crystal, symmetry, case, theory, result, experimental value
Na4Si3Ge, #25, -, r2SCAN, E_form -0.05 eV per atom, -
Pt2GeSn, Fdd2, -, PBEsol, "speed of sound (longitudinal, polycrystalline) 3.990 km s⁻¹; S-wave velocity of the polycrystalline material 1.799 km s⁻¹; Θ_D (elastic) 228.9 K", -
K2CaTiSe4, P-1, P2/m order, r2SCAN, a 4.005 angstrom; b lattice parameter 7.125 angstrom; c-axis lattice parameter 7.862 angstrom; mass density 3.723 g/cm³; mean nearest-neighbor separation 2.815 angstrom, -
BiInS3, R3m, on the lattice of BiInSe3, LDA, theoretical bandgap 1.00 eV, "BiInS3 (Pnma): band gap = 1.3 eV (film, 500 nm, optical absorption)"